DFT results

DFT-r2SCAN gives the (100) surface of Ru2AuAl3 (Cmmm) (remark: on the RuAl side of (100), nearest to Ru) an adsorption energy ΔE$_{ads}$ of H$_{2}$ dissociated into neighboring fragments, calculated with r2SCAN of -1.20 eV.
r2SCAN+rVV10 gives Sr$_{2}$SiSe$_{4}$ (P2$_{1}$) a formation energy of -1.62 eV/atom.
DFT-PBE predicts that La$_{2}$YIr$_{3}$Sn$_{3}$ (Amm2) has an average volume per atom of 22.7 Å³/atom.
r2SCAN+rVV10 predicts that a (0001)-oriented beta-zirconium nitride bromide surface has a surface energy of 0.13 J/m2.
r2SCAN+rVV10 gives the (001) surface of CaThAsI3 (P21/m) an ionization energy of 5.83 eV.
r2SCAN+U predicts that Sr$_{2}$CoMnO$_{6}$ (Fm-3m) has a formation energy of -2.19 eV/atom.
DFT-r2SCAN predicts that a (121)-oriented Zr$_{3}$Cu$_{4}$Ge$_{4}$ surface (Immm) (remark: on (121), nearest to Cu and Zr) has a NH$_{3}$ dissociation barrier relative to the adsorbed molecule at the r2SCAN level of 1.07 eV and a transition-state energy E$_{TS}$ for dissociative adsorption of NH$_{3}$ (r²SCAN) of -0.22 eV.
DFT-r2SCAN predicts that KBaFe$_{2}$O$_{6}$ (R-3m) has a calculated smallest direct band-gap energy E$_{g}$,dir of 0.71 eV.
DFT-r2SCAN predicts that a (110)-oriented AcRhSi surface (P2$_{1}$3) has a surface energy of 1.23 J/m2.
r2SCAN+rVV10 predicts that Ce$_{8}$B$_{4}$C$_{5}$N$_{3}$ (Cm) has an average volume per atom of 14.6 Å³/atom.
DFT-r2SCAN predicts that CdZn (R-3m) (nonmagnetic calculation) has a ρ$_{calc}$ of 8.02 g/cm³, a cohesive energy of 1.16 eV/atom and a density of states at the Fermi level of 0.311 per eV per atom.
DFT-HSE06 predicts that YAgO$_{2}$ (R-3m) has a calculated smallest direct band-gap energy E$_{g}$,dir of 4.36 eV and a ρ$_{calc}$ of 5.75 g/cm³.
DFT-HSE06 predicts that Ra$_{2}$Ca$_{2}$Bi$_{2}$O (I4/mmm) has a calculated smallest direct band-gap energy E$_{g}$,dir of 0.93 eV.
In the lab, LiSiBO4 (I-4) shows a volume of 9.29 Å³/atom (diffraction). DFT-r2SCAN predicts that LiSiBO$_{4}$ (I-4) has an average volume per atom of 9.4 Å³/atom.
band alignment (HSE06, as a correction to r2SCAN+rVV10) predicts that a (0001)-oriented SrTiTeO$_{6}$ surface (P312) (against: Si) has a HSE06 conduction band offset relative to silicon of 2.83 eV, a VBO relative to Si (HSE06, positive for a VBM below that of Si) of 0.35 eV and a minimum band offset relative to silicon (HSE06) of 0.35 eV.
DFT-r2SCAN gives H|Si1Ge3|Cl at +0.25% strain with 12.5×10¹² holes per cm² a Stark contribution to the band-gap shift of -114 meV.
r2SCAN+rVV10 gives Cu$_{2}$Al$_{2}$SeS$_{3}$ (Pm) a formation energy of -0.89 eV/atom.
DFT-PBE predicts that PtAu (Pm) has a net spin moment of 0.00 Bohr magnetons per atom.
DFT-r2SCAN predicts that AcGaO$_{3}$ (R-3c) (nonmagnetic calculation) has an average volume per atom of 12.3 Å³/atom.
DFT-r2SCAN predicts that KCu5S3 (Aem2) has a net spin moment of 0.00 Bohr magnetons per atom.
r2SCAN+rVV10 gives NaCaSb (F-43m) a formation energy of -0.94 eV/atom.
DFT-r2SCAN gives Cs4RbF5 (I4/m) a net spin moment of 0.00 Bohr magnetons per atom.
Our DFT code (r2SCAN) predicts that Ga-doped GeSi (10% Si, [Ga] = 10^20.47 cm⁻³) grown at 500 °C has a log10 of the free hole concentration p in cm⁻³ of 20.47 and a log10 of the solubility limit in cm⁻³ of 20.63.
r2SCAN+rVV10 predicts that CdInBr$_{3}$ (Pnma) has a ρ$_{calc}$ of 5.27 g/cm³, an energy relative to the most stable decomposition products of -1 meV/atom and a cohesive energy of 2.61 eV/atom.
DFT-r2SCAN predicts that InAlF$_{6}$ (R-3) has a net spin moment of 0.00 Bohr magnetons per atom.
DFT-HSE06 predicts that CaRuCdH6 (F-43m) has a calculated energy gap of 4.10 eV.
DFT-r2SCAN predicts that MgPdCl$_{4}$ (P-1) has an average volume per atom of 22.2 Å³/atom.
DFT-r2SCAN predicts that RaNiSi (Cmce) has a ρ$_{calc}$ of 6.75 g/cm³, an energy relative to the most stable decomposition products of 25 meV/atom, a cohesive energy of 4.01 eV/atom and a density of states at the Fermi level of 0.72 per eV per atom.
Quantum ESPRESSO (PBE, charged gate) gives H–Si$_{2}$–Cl stretched by 1% and carrying 12.5×10¹² holes per square centimeter a gate bias of -1.20 V and a capacitive equivalent oxide thickness (CET) of 1.74 nm.
Experimentally, YFe2Ge2 (I4/mmm) has a band gap of 0 eV (ThCr2Si2 type, a metal, no gap). DFT-r2SCAN gives YFe$_{2}$Ge$_{2}$ (I4/mmm) a calculated energy gap of 0.00 eV.
DFT-HSE06 predicts that Rb$_{3}$IrF$_{6}$ (P2$_{1}$/c) has a calculated energy gap of 4.70 eV.
DFT-r2SCAN predicts that MgPt$_{2}$Sb (Fm-3m) has an average volume per atom of 17.4 Å³/atom.